Calculated properties

We ran QSGW with the vertex on Bi12SiO20 in I23 (on the r2SCAN structure) and found that its computed least direct gap is 4.79 eV.

When PbFCl-type SrClF is calculated with r²SCANh, the computed least direct gap is 7.30 eV.

We ran CAM-B3LYP on orthorhombic VAgK2S4 in Fddd (on the r2SCAN+rVV10 structure) and found that its computed least direct gap is 5.19 eV.

When KInSe2 in C2/c (on the r2SCAN+rVV10 structure) is calculated with CAM-B3LYP, the computed least direct gap is 5.04 eV. Measurements on KInSe2 (C2/c) find an optical gap of 2.71 eV (at an unstated temperature, from a Tauc plot of absorption, on a film).

We ran r²SCANh on Ca10Ge16B6O51 in Pba2 and found that its computed least direct gap is 4.88 eV.

When inverse spinel Fe2NiO4 in Imma is calculated with r²SCANh, the computed least direct gap is 2.38 eV.

We ran HSEsol on tetragonal InTlSe2 in I4/mcm and found that its computed least direct gap is 0.95 eV. Measurements on it find a smallest direct gap of 1.36 eV (TlSe type, single crystal, forbidden direct transition, extrapolated to zero pressure, optical absorption).

We ran QSGW with the vertex on orthorhombic ZrGeTe4 in Cmc21 (on the r2SCAN+rVV10 structure) and found that its computed least direct gap is 0.91 eV.

We ran HSE06, corrected for spin-orbit coupling on PbCl2-type SnCl2 and found that its computed least direct gap is 4.00 eV. When it is measured, the band gap is 3.9 eV (300 K, diffuse reflectance).

When β-Na2S2 is calculated with HSE06, the computed least direct gap is 2.39 eV.

We ran G0W0 from HSE06 on Cr2CdS4 thiospinel (on the r2SCAN structure) and found that its computed least direct gap is 2.61 eV.

We ran r²SCANh on orthorhombic CoBaF4 in Cmc21 and found that its computed least direct gap is 3.86 eV.

We ran HISS on monoclinic Ti3Na2O7 in P21/m (on the r2SCAN structure) and found that its computed least direct gap is 5.65 eV. Experiment gives Ti3Na2O7 (P21/m) an optical gap of 3.7 eV (pristine, undoped, UV-vis diffuse reflectance).

We ran G0W0 from PBE on chalcopyrite CdGeP2 in I-42d (on the r2SCAN structure) and found that its computed least direct gap is 1.44 eV. Experiment gives it a band gap of 1.8 eV (0 K).

We ran HSEsol on rhombohedral B6P in R-3m and found that its computed least direct gap is 3.43 eV.

When monoclinic VAlTe2O8 in P21/c (on the r2SCAN+rVV10 structure) is calculated with CAM-B3LYP, the computed least direct gap is 6.97 eV. As measured, it has a band gap of 2.9 eV (UV-vis diffuse reflectance).

We ran HSE06+D3 on monoclinic Li2MoO6Te in P21/c and found that its computed least direct gap is 4.33 eV.

We ran B3LYP on rhombohedral InF3 in R-3c (on the r2SCAN structure) and found that its computed least direct gap is 6.63 eV. As measured, it has a band gap of 8.2 eV.

When monoclinic NiPS3 in C2/m (on the r2SCAN+rVV10 structure) is calculated with HSE06, the computed least direct gap is 3.01 eV. As measured, it has an optical gap of 1.6 eV (monoclinic).

When antifluorite K2Se (on the r2SCAN+rVV10 structure) is calculated with r²SCAN0, the computed least direct gap is 4.05 eV.

We ran r²SCAN0 on IrS2 in Pnma and found that its computed least direct gap is 2.30 eV. Measurements on it find an optical gap of 0.9 eV (orthorhombic, polycrystal, p-type).

We ran PBE0 on tetragonal ThOTe in P4/nmm (remark: it relaxed far from the starting structure) and found that its computed least direct gap is 2.05 eV. When ThOTe (P4/nmm) is measured, the optical gap is 1.45 eV (at an unstated temperature, by optical absorption, on a single crystal).

We ran PBE0 on zinc-blende BAs (on the r2SCAN structure) and found that its computed least direct gap is 4.77 eV. As measured, BAs (F-43m) has a smallest direct gap of 4.12 eV (zinc blende, 300 K, spectroscopic ellipsometry).

When aragonite-type BaCO3 is calculated with HSE06, the computed least direct gap is 6.28 eV.